La₂Sc₄Sb₂S in Cm was studied in r²SCAN+D3(BJ), where its ΔEf equals -1.03 eV atom⁻¹. CdHg2ZnS4 in C2 was studied in DFT (PBEsol), where its mean atomic volume equals 23.6 Å3/atom. NiPtO₄ in P3̄m1 was studied in optB88-vdW, where its calculated band-gap energy equals 0.27 eV. Within DFT (PBEsol), Pb₅Se₄Te in P3m1 is found to have a conduction-band effective mass of 0.21 mₑ. Within DFT (PBEsol), Co₈NiIr in P3m1 is found to have a density of states N(E) averaged over approximately EF ± 0.2 eV of 0.968 states/eV per atom, a spin polarisation near the Fermi level of -40.29 % and a highest spin moment of any atom of 1.666 Bohr magnetons. Within DFT (r2SCAN), Cd₂Be₅S₇ in R3m is found to have a ΔEf of -0.98 eV atom⁻¹. Sr₄Sb₂Se in I4/mmm was studied in SCAN, where its hole effective mass mh* harmonically averaged over directions equals 0.332 mₑ. Sc₃BiN in Pm3̄m (lattice parameters set to Sc₃InN values) was studied in MN15-L, where its density of states N(E) averaged over approximately EF ± 0.2 eV equals 0.751 states/eV per atom. Within DFT (r2SCAN), CoIrGe₂ in P2₁ (+0.8% [001] uniaxial strain) is found to have a unit-cell parameter a of 4.769 angstrom, a cell parameter along the b axis of 4.770 angstrom, a unit-cell parameter c of 4.857 angstrom, a crystal density of 11.92 g/cc, an average nearest-neighbor distance ⟨dNN⟩ of 2.348 angstrom and a shortest bond length from Co to its first coordination sphere of 2.311 angstrom. Within SevenNet-l3i5 (machine-learned potential), TaNbAs₂P₂ in Pm is found to have a Voigt–Reuss–Hill shear modulus of 63.78 GPa, a Young's modulus (Voigt–Reuss–Hill average) of 166.7 GPa, a ν_VRH of 0.307, a polycrystalline longitudinal sound velocity of 5.376 km s⁻¹, a transverse elastic wave velocity in the polycrystal of 2.838 km s⁻¹ and a Debye temperature derived from elastic moduli of 367.5 K. Ag₄CuIn in F4̄3m was studied in DFT (LDA), where its mean atomic volume equals 17.5 Å3/atom. TiBi2ScO6 in R3 was studied in DFT (PBEsol), where its density of states N(E) averaged over approximately EF ± 0.2 eV equals 0.246 states/eV per atom, its Voigt–Reuss–Hill shear modulus equals 41.89 GPa, its Young's modulus (Voigt–Reuss–Hill average) equals 113.2 GPa, its stiffness matrix element C11 equals 211.0 GPa, its stiffness matrix element C12 equals 156.2 GPa and its stiffness matrix element C13 equals 82.15 GPa. AlSn₂TaO₆ in Fm3̄m was studied in hybrid DFT (HSE06), where its calculated minimum direct energy gap equals 2.782 eV and its median optical transition energy equals 6.335 eV. LaZnPS in R3̄m was studied in BEEF-vdW, where its stiffness matrix element C33 equals 71.74 GPa, its stiffness matrix element C44 equals 25.43 GPa, its ν_VRH equals 0.362, its polycrystalline longitudinal sound velocity equals 4.126 km s⁻¹, its transverse elastic wave velocity in the polycrystal equals 1.919 km s⁻¹ and its Debye temperature derived from elastic moduli equals 223.7 K. cubic iron trifluoride in Pm3̄m (+−+− spin arrangement) was studied in hybrid DFT (HSE06) (remark: doubtful), where its calculated band-gap energy equals 3.76 eV. V2TiMoS8 in Pmm2 was studied in r²SCAN+D3(BJ), where its unit-cell parameter a equals 3.202 angstrom, its cell parameter along the b axis equals 11.95 angstrom, its unit-cell parameter c equals 5.583 angstrom, its crystal density equals 3.903 g/cc and its average nearest-neighbor distance ⟨dNN⟩ equals 2.366 angstrom. AgCuIn in I4/mmm was studied in hybrid DFT (HSE06), where its density of states N(E) averaged over approximately EF ± 0.2 eV equals 0.302 states/eV per atom. MnSnS₄ in P2/m (↑↓↑↓ spin stacking of (001) planes) was studied in BEEF-vdW (remark: doubtful: it includes the strain energy of another functional's geometry), where its E − EFM (FM-initialized reference) equals -4.89 meV per Mn atom. W₃Pb in Pm3̄n (lattice parameters set to W₃Ge values) was studied in PET-OMAD-S (machine-learned potential), where its polycrystalline longitudinal sound velocity equals 5.288 km s⁻¹, its transverse elastic wave velocity in the polycrystal equals 2.597 km s⁻¹ and its Debye temperature derived from elastic moduli equals 350.9 K. V₃Cr₅ in Im3̄m was studied in DFT (PBEsol), where its calculated band-gap energy equals 0.00 eV. Within MACE-MPA-0 (machine-learned potential), TaCu₃Al in Cmcm (remark: doubtful: it relaxed to a cell whose proportions differ from the given one's by over 8%; without LO-TO splitting) is found to have a top zone-centre optical mode of 285 cm-1. Hf₂PdP in Cmcm was studied in DFT (r2SCAN), where its mean atomic volume equals 18.5 Å3/atom. InTeF in P-1 was studied in rev-vdW-DF2, where its ΔEf equals -1.25 eV atom⁻¹. Within DFT (PBEsol), rock-salt CsF in Fm-3m (remark: without LO-TO splitting) is found to have a top zone-centre optical mode of 114 cm-1. Measurements on CsF (Fm-3m) find a highest zone-centre phonon of 127 cm⁻¹ (film, far-infrared transmission). Within SevenNet-0 (machine-learned potential), PbZnSbF in P4/nmm is found to have a lowest q = 0 optical phonon frequency ν_opt (minus sign if imaginary) of 20.40 cm-1. AlB4NP4 in R3m (at 20 GPa) was studied in DFT (LDA), where its mean atomic volume equals 10.1 Å3/atom. Within rev-vdW-DF2, Ta₂BSe₂ in R3̄m is found to have a ΔEf of -0.81 eV atom⁻¹. Mg₂PbCl₆ in P3̄1m was studied in DD-RSH-CAM, where its calculated band-gap energy equals 6.45 eV. Within DFT (PBEsol), Ba₂FeCuO₄ in C2/m (P = 4.5 GPa) (remark: doubtful) is found to have a conduction-band effective mass of 5.44 mₑ. Within DFT (r2SCAN), Cs₄TiO₄ (cesium orthotitanate) in C2/m (remark: doubtful) is found to have a conduction-band effective mass of 2.11 mₑ. Within SevenNet-l3i5 (machine-learned potential), Pb₃CdTe₄ in P4̄3m is found to have a mean atomic volume of 45.8 Å3/atom. Within PET-MAD-S 1.6 (machine-learned potential), Ag3AuIn8 in I4/m is found to have a Voigt–Reuss–Hill shear modulus of 12.73 GPa, a Young's modulus (Voigt–Reuss–Hill average) of 35.46 GPa, an ω_max(Γ) of the simulation cell of 163.8 cm-1, a ΔE vs. P422 order of 0.955 meV per atom, a ν_VRH of 0.393 and a polycrystalline longitudinal sound velocity of 2.858 km s⁻¹.